compound  space group  case  functional  remark  result  experiment
GaAl3As3Bi  R3m, rhombohedral  -  HSE06  -  computed smallest direct gap 0.885 eV  -
Ti2Ga3B  Imm2, orthorhombic  -  r2SCAN  -  computed band gap 0.00 eV  -
IrPt5Ni3  P31m  -  PET-OMat-S (machine-learned potential)  -  volume 14.1 Å³ per atom  -
BaSrMg4In2Ga2  Amm2, orthorhombic  -  LDA  -  formation energy -0.36 eV per atom  -
MgCu2In2S5  Cm  +4.5% biaxial strain in the (010) plane  r2SCAN  without LO-TO splitting  highest zone-center phonon frequency 347 cm⁻¹  -
AlPO4 (aluminum orthophosphate)  Cmcm, orthorhombic  -  r2SCAN+D4  -  volume 9.5 Å³ per atom  AlPO4 (P3121): volume 12.86 Å³/atom (diffraction)
CaY3Au4Li4  Cm, monoclinic  -  PET-MAD-S 1.6 (machine-learned potential)  -  bulk modulus 55 GPa  -
CdSn2I6  C2/m, monoclinic  -  LDA  -  computed band gap 1.36 eV  -